Calculated properties

Calculations on AlCu5 (F-43m, #216) with r2SCAN yield a formation energy from the elements of 0.0 eV per atom.

Calculations on InAgAt4 (I-4, #82) with PET-MAD-S 1.6 (machine-learned potential) (remark: without LO-TO splitting) yield a highest optical phonon frequency at Γ of 159 cm^-1.

Calculations on Bi2Ca2Sr (P-3m1, #164) with PBEsol yield a bulk modulus B0 of 30 GPa.

Calculations on GaY4PS2 (P2/m, #10) with PBEsol yield an atomic volume of 22 Å³ per atom.

Calculations on PbGeTe4 (I422, #97) (-0.5% equibiaxial strain in (001)) with LDA yield an atomic volume of 29 Å³ per atom.

With r2SCAN+rVV10, we obtain for beta-lead(IV) oxide (+0.75% strain applied along the [100] axis) an atomic volume of 14 Å³ per atom. Experiment gives unstrained PbO2 (P42/mnm) a volume of 13.87 Å³/atom (diffraction).

Calculations on wurtzite cadmium(II) telluride (+3% shear, axes [11-20] and [1-100]) with PBEsol yield an energy relative to the unstrained structure of 1.262 meV atom⁻¹ and a shear stress σs of 0.384 GPa.

With HSE06, we obtain for Zr2InScN4 (Cmmm, #65) a computed band-gap energy of 0.0 eV.

Calculations on hexagonal chromium disilicide (-1.2% strain applied along the [0001] axis) with r2SCAN (remark: without LO-TO splitting) yield a highest optical phonon frequency at Γ of 501 cm^-1. In the lab, CrSi2 (P6222) shows a highest zone-centre phonon of 456 cm⁻¹ (the highest Raman-active mode, at 295 K, by Raman spectroscopy, on a single crystal).

Calculations on Sn3STe3Se2 (P1, #1) with LDA yield a formation energy from the elements of -0.3 eV per atom.

Calculations on In2Cu2Co (P3m1, #156) with PET-OMat-S (machine-learned potential) yield an atomic volume of 17 Å³ per atom.

With HSE06, we obtain for CoFe2Cu2 (P2/m) a total magnetic moment per atom of 1.6 μB per atom.

Calculations on TaTiZn (P4/nmm, #129) with PBEsol yield a lowest optical phonon frequency at Γ (imaginary shown as negative) of 100.9 cm^-1, a phonon contribution to the basal-plane electrical resistivity at room temperature of 22.53 μΩ·cm, a phonon-limited resistivity along the c axis at room temperature of 52.39 μΩ·cm, an electron-phonon coupling constant λ of 0.467 and an electronic MFP λe (T = 300 K) of 4.270 nm.

With MACE-MPA-0 (machine-learned potential), we obtain for B2NP (P3m1) a modulus of rigidity (Hill average) of 91.57 GPa, a polycrystalline Young's modulus (Hill) of 236.2 GPa, a C11 of 278.7 GPa, a C12 of 108.9 GPa, a C13 of 120.4 GPa and a C33 of 483.6 GPa.

Calculations on Ca4PCl5 (C2/m, #12) (-1% strain applied along the [100] axis) with MACE-MPA-0 (machine-learned potential) yield an energy relative to the unstrained structure of 0.515 meV atom⁻¹ and a tension-positive uniaxial stress of -0.581 GPa.

Calculations on AlGa2PAs2 (Cm, #8) with HSE06 yield a computed minimum direct band gap of 2.237 eV.

Calculations on GaAl5P3Sb3 (Pmm2) with PBEsol yield a modulus of rigidity (Hill average) of 35.98 GPa, a polycrystalline Young's modulus (Hill) of 91.30 GPa, a Hill-averaged Poisson ratio of 0.269, a Vickers hardness (empirical model) of 5.433 GPa, an aggregate compressional wave velocity VP of 5.500 km/s and a transverse acoustic velocity vT in polycrystalline form of 3.093 km/s.

With r2SCAN, we obtain for AlLuB2O6 (R-3, #148) a computed minimum direct band gap of 6.517 eV.

Calculations on Sn2Zn4TeSe5 (C2/m, #12) with MACE-MPA-0 (machine-learned potential) yield a lowest optical phonon frequency at Γ (imaginary shown as negative) of -47.09 cm^-1.

Calculations on MnCaF6 (R-3m, #166) with PET-OMat-S (machine-learned potential) yield an atomic volume of 12 Å³ per atom.

Calculations on SnZrAl6 (Amm2, #38) with r2SCAN yield a formation energy from the elements of -0.1 eV per atom.

With optPBE-vdW, we obtain for Li4K4TeSe3 (Pm, #6) an electron band mass of 0.27 mₑ.

Calculations on InTaO4 (indium orthotantalate) (C2/m, #12) with GW (G₀W₀@r2SCAN) yield a computed band-gap energy of 5.1 eV.

Calculations on Sn2YMg (P4/mmm, #123) with LDA yield an elastic-constant Debye temperature TD of 247.2 K.

Calculations on ordered GeSe0.5Te0.5 (R3m, #160) (+3% strain applied along the [1-100] axis) with rVV10 yield an atomic volume of 29 Å³ per atom.

Calculations on MoN (molybdenum mononitride) (P63/mmc, #194) with r2SCAN yield a phonon contribution to the basal-plane electrical resistivity at room temperature of 13.68 μΩ·cm, a phonon-limited resistivity along the c axis at room temperature of 57.36 μΩ·cm, an electron-phonon coupling constant λ of 0.737 and an electronic MFP λe (T = 300 K) of 4.579 nm.

With WC, we obtain for ZrTe (P-6m2) (remark: without LO-TO splitting) a highest optical phonon frequency at Γ of 203 cm^-1.

Calculations on AlGa3InAs2Sb3 (Cm, #8) with MACE-MPA-0+D3(BJ) (machine-learned potential) yield an atomic volume of 27 Å³ per atom.

With MACE-MPA-0 (machine-learned potential), we obtain for Zn2Ru6Si3Ge (I4mm, #107) a formation energy from the elements of -0.4 eV per atom.

Calculations on AlNiMnW (F-43m, #216) with HSE06 yield a lowest optical phonon frequency at Γ (imaginary shown as negative) of 166.0 cm^-1.

Calculations on TlCaO6I (P312, #149) with PBEsol yield an atomic volume of 14 Å³ per atom.

With HSE06, we obtain for GeSi7 (Cm) (-0.8% biaxial strain in the (001) plane) (remark: without LO-TO splitting) a highest optical phonon frequency at Γ of 526 cm^-1.